Computed values

optB88-vdW gives Ag2AuZr (I4/mmm) a volume of 18.5 Å³/atom. MS-PBEl gives VTa5 (P4/mmm) a volume of 17.0 Å³/atom. r²SCAN predicts that LaPb2S3 (P-3m1) has a volume of 27.6 Å³/atom. PET-OMat-S (machine-learned potential) predicts that Cu2SiTe3 (Imm2) has a volume of 26.6 Å³/atom. r²SCAN gives Ga5InP6 (P31m) a volume of 21.1 Å³/atom. SCAN predicts that AlTi3C (Pm-3m) (+2.25% [110] uniaxial strain) has a volume of 14.6 Å³/atom. MACE-MPA-0 (machine-learned potential) gives Au4K6BrCl (I4/mmm) a volume of 31.4 Å³/atom. r²SCAN gives Bi2La2O4SeS (Pm) a volume of 20.8 Å³/atom. Experiment gives VOCl (Pmmn) a volume of 16.44 Å³/atom (diffraction). rVV10 gives vanadium(III) oxychloride (Pmmn) a volume of 16.4 Å³/atom. LDA gives HfHgI6 (R-3) a volume of 34.2 Å³/atom. When unstrained WP (Pnma) is measured, the volume is 14.39 Å³/atom (diffraction). r²SCAN gives MnP-type tungsten phosphide (+2% equibiaxial strain in (010)) a volume of 14.9 Å³/atom. PET-OMAD-S (machine-learned potential) predicts that Y2CuIn (Fm-3m) has a volume of 23.3 Å³/atom. r²SCAN+rVV10 predicts that CuNiSr2Sb2 (P-6m2) has a volume of 25.3 Å³/atom. r²SCAN predicts that Hf2ScN (P63/mmc) (-1.2% uniaxial strain along [11-20]) has a volume of 17.6 Å³/atom. mBEEF predicts that ZrHf3N4 (P4/mmm) has a volume of 11.4 Å³/atom. Experimentally, unstrained C (Fd-3m) has a volume of 5.67 Å³/atom (313 K, diffraction). r²SCAN predicts that diamond (carbon) (-1.5% [110] uniaxial strain) has a volume of 5.6 Å³/atom.